Te3MoO12 in Pmmm, orthorhombic, constrained to the W3MoO12 lattice / r2SCAN / density of states within about 0.4 eV of the Fermi level: 0.269 states/eV per atom
Rb2AgHoF6 in I4/m, tetragonal, constrained to the Rb2NaHoF6 lattice / HSE06 / net magnetic moment: 0.4 μB/atom
BaPd2Si2 in P4/nmm, tetragonal / HSEsol / density of states within about 0.2 eV of the Fermi level: 0.393 states/eV per atom
Hf2SnS4Se2 in P3m1, trigonal, under an applied pressure of 1 GPa / HSE12s / calculated band gap: 1.3 eV
Si2C3 in Imm2, orthorhombic / r2SCAN+rVV10 / lattice constant a: 2.740 Å / lattice constant b: 2.741 Å / lattice constant c: 27.64 Å / density: 2.950 g/cm³ / mean distance to the nearest neighbour: 1.781 Å
C4H20Cl6Ir2O6 in P-1, triclinic, +1.6% biaxial strain in (001), no Poisson relaxation / rVV10 / energy relative to the unstrained cell: 0.717 meV/atom / mean in-plane stress, positive in tension: 0.607 GPa
Cu4Ag2Al9 in C2/m / PET-MAD-S 1.6 (machine-learned potential) / formation energy: -0.1 eV/atom
FeAu5Ag2 in I4/mmm, tetragonal / r2SCAN+rVV10 / net magnetic moment: 0.4 μB/atom
Y3Fe2Au in P4/mmm / r2SCAN / density of states within about 0.2 eV of the Fermi level: 0.671 states/eV per atom / spin polarisation near the Fermi level: -11.64 % / largest spin moment on one atom: 2.559 μB
ordered IrOBr0.5Cl1.5 in C2, monoclinic / LDA / density of states within about 0.2 eV of the Fermi level: 0.641 states/eV per atom
Zn3PbTe4 in Pm-3m / r2SCAN / formation energy: -0.2 eV/atom
Pb3GeO8 in P2, monoclinic, under biaxial strain of -4.5% in the (001) plane / PET-OMat-S (machine-learned potential) / energy relative to the unstrained cell: 35.33 meV/atom / mean in-plane stress, positive in tension: -10.28 GPa
RbNiO6I in P312, trigonal, under an applied pressure of 4.5 GPa / PBEsol (remark: doubtful) / hole mass (harmonic mean over directions): 3.691 m_e
C10H8Br2F2N2Pd in P-1, at 0.5 GPa / r2SCAN+rVV10 / lattice constant a: 6.647 Å / lattice constant b: 7.228 Å / lattice constant c: 7.317 Å / density: 2.651 g/cm³ / mean distance to the nearest neighbour: 1.290 Å / mean distance from the Pd site to its 2 nearest neighbours: 2.016 Å
Mg2LaTaO6 in R-3, rhombohedral, +2% uniaxial deformation along [11-20] / N12 (remark: doubtful) / hole mass (harmonic mean over directions): 2.915 m_e
Al5N3PAs in Imm2, orthorhombic / PBEsol / volume: 14 Å³/atom
strontium plumbate in I4/mcm, tetragonal / HSE06 / formation energy: -1.7 eV/atom; vs observed: SrPbO3 (Pnma): formation enthalpy -949.4 kJ/mol (powder, 298.15 K, isoperibol solution calorimetry in 6M HCl)
MoZrNbN2 in R3m, rhombohedral, constrained to the HfZrNbN2 lattice / r2SCAN / density of states within about 0.2 eV of the Fermi level: 0.442 states/eV per atom
CuInGeS4 in I-4, tetragonal / PBEsol / density: 4.140 g/cm³ / mean distance to the nearest neighbour: 2.278 Å / lattice constant a: 5.502 Å / lattice constant c: 10.05 Å / mean distance from the Cu site to its 4 nearest neighbours: 2.274 Å; vs observed: CuInGeS4 (tetragonal): density 4.0777 g/cm³ (calculated from X-ray cell)
CdAl4As2P2S in Pm, monoclinic, +1.5% biaxial strain in (001), no Poisson relaxation / MACE-MPA-0 (machine-learned potential) / energy relative to the unstrained cell: 5.871 meV/atom / mean in-plane stress, positive in tension: 2.678 GPa
Mg2ScPd3 in P4/mmm, tetragonal / BEEF-vdW / elastic constant C33: 103.4 GPa / elastic constant C44: 43.46 GPa / Poisson's ratio (Hill average): 0.371
CsLiZrF6 in P312, trigonal / HSE06 / volume: 19 Å³/atom
Zr3Pd3Al2Ga in Amm2, orthorhombic, ordered Amm2 structure with 50% unlike-atom pairs / PBEsol / volume: 17 Å³/atom
isoferroplatinum (FePt3), under an applied pressure of 2.5 GPa / PBEsol+DMFT (remark: not the ground state) / largest lasting moment of a d shell in the paramagnet: 2.906 μB / largest instantaneous moment of a d shell: 3.046 μB